Simulation summary

According to r2SCAN meta-GGA, Mg2GeSiO6 (space group R3, No. 146) has a calculated minimum direct band gap of 5.526 eV.
According to r²SCAN+D3(BJ), AlIn5P6 (space group Cm, No. 8) (uniaxial strain ∥ [001]: -1.5%) has a calculated minimum direct band gap of 1.426 eV.
At the PBE0@PBE level, an atomically thin sheet of GaS (uniaxial ΔL/L0 = +6% along the in-plane direction orthogonal to a shortest lattice vector) shows a calculated minimum direct band gap of 3.380 eV.
At the WC level, Be3B2O6 (space group P4_2/mnm, No. 136) shows a calculated minimum direct band gap of 7.899 eV.
At the GGA-PBEsol level, SnTiBa2O6 (space group P4/mmm, No. 123) (4 GPa) shows a calculated minimum direct band gap of 3.010 eV.
According to PBE0@PBE, ordered In0.5Ga0.5S (space group P-6m2, No. 187) (using the InGaSe2 cell parameters) has a calculated minimum direct band gap of 1.889 eV.
According to WC, CuAu-ordered Ga0.5Al0.5N (-3% strain along [001], no Poisson relaxation) has a calculated minimum direct band gap of 3.036 eV.
At the PBE+D4 level, Cs2LiGaH4F2 (space group C2/m) (+2% uniaxial strain along [001], other dimensions held) shows a calculated minimum direct band gap of 2.589 eV.
At the LAK level, Ba2SrTi3O9 (space group Cmmm) shows a calculated minimum direct band gap of 2.555 eV.
According to HSE06@PBE, Sn3S5Se (space group P3m1, No. 156) has a calculated minimum direct band gap of 1.946 eV.
At the r2SCAN meta-GGA level, GeSc2Se2Te2 (space group Imm2, No. 44) (-3.6% strain along [001], no Poisson relaxation) shows a calculated minimum direct band gap of 0.644 eV.
According to DFT-LDA, an atomically thin sheet of WSe2 has a calculated minimum direct band gap of 1.683 eV.
At the HSE06 hybrid DFT level, epsilon-FeSi (space group P213) (at 6 GPa) (remark: doubtful: the step to a band edge, which was taken from another method's bands, may not hold here) shows a calculated minimum direct band gap of 1.406 eV. Experimentally, FeSi (cubic FeSi (B20), P213) at ambient pressure has a smallest direct gap of 0.07 eV (single crystal, 7 K, spectroscopic ellipsometry).
At the r²SCAN0 level, Ga4P2AsSb (space group Pmm2) (+2% biaxial strain in the (100) plane, other dimensions held) shows a calculated minimum direct band gap of 1.581 eV.
At the GGA-PBE level, Zn2CdS2Se (space group P3m1, No. 156) ((0001) in-plane biaxial strain of +1.2%) shows a calculated minimum direct band gap of 0.792 eV.
According to r2SCAN meta-GGA, ZrAl2BaO6 (space group P4/mmm, No. 123) has a calculated minimum direct band gap of 2.541 eV.
At the HSE06@PBE level, Al6TeO12 (space group R-3, No. 148) shows a calculated minimum direct band gap of 5.258 eV.
According to GGA-PBEsol, GaScO3 (space group I4/mcm, No. 140) has a calculated minimum direct band gap of 2.519 eV.
According to HSE06@PBE, monoclinic HfO2 (space group P21/c) has a calculated minimum direct band gap of 6.025 eV. As measured, it has a smallest direct gap of 5.61 eV (monoclinic, powder, 300 K, diffuse reflectance).
According to HSE06@PBE, Zn2MgS2Se (space group P3m1, No. 156) ((0001) in-plane biaxial strain of -1.5%) has a calculated minimum direct band gap of 2.609 eV.
At the GGA-PBE level, InSc2YN4 (space group I-4m2, No. 119) ((001) in-plane biaxial strain of +1.5%) shows a calculated minimum direct band gap of 0.723 eV.
At the B3LYP level, ordered Sr0.5Ca0.5F2 (space group R-3m, No. 166) ((0001) in-plane biaxial strain of -1.5%) shows a calculated minimum direct band gap of 9.688 eV.
According to DFT-LDA, an atomically thin sheet of GaCl3 has a calculated minimum direct band gap of 3.662 eV.
According to r²SCAN+rVV10, SnHfPb2O6 (space group P4/mmm, No. 123) has a calculated minimum direct band gap of 2.952 eV.